DFT results

PdNiCuIn2 in P3m1
functional: MACE-MPA-0 (machine-learned potential)
lowest zone-center optical phonon frequency (negative if imaginary): 68.61 1/cm

La3AuAg3 (1 0 0) surface in Imm2, 5.6 Å thick layer
functional: optPBE-vdW
DOS within ~0.2 eV of E_F: 0.884 states/eV per atom

Cu3Sn in P63/mmc, Hf substituting for Cu, 1 in 18
functional: r2SCAN+SOC
DOS within ~0.4 eV of E_F: 0.275 states/eV per atom

Ta5Sn (0 1 0) surface in Cmmm, 20.5 Å thick layer
functional: r2SCAN+SOC
DOS within ~0.2 eV of E_F: 0.807 states/eV per atom

ZnTa2SO5 in Pm, far pair
functional: DD-r2SCANH
computed max. energy gap near E_F: 3.733 eV
computed highest occupied to lowest unoccupied eigenvalue gap: 3.733 eV

TaRu in Cmmm
functional: PET-OMat-S (machine-learned potential)
volume: 16 Å³/atom
measured: TaRu (P4/mmm): volume 15.37 Å³/atom (diffraction)

Ti2CoIn (1 0 0) surface in C2/m, 12.3 Å thick layer
functional: LDA
computed energy gap: 0.0 eV

Ag13In2 in P-1
functional: TM
DOS within ~0.4 eV of E_F: 0.281 states/eV per atom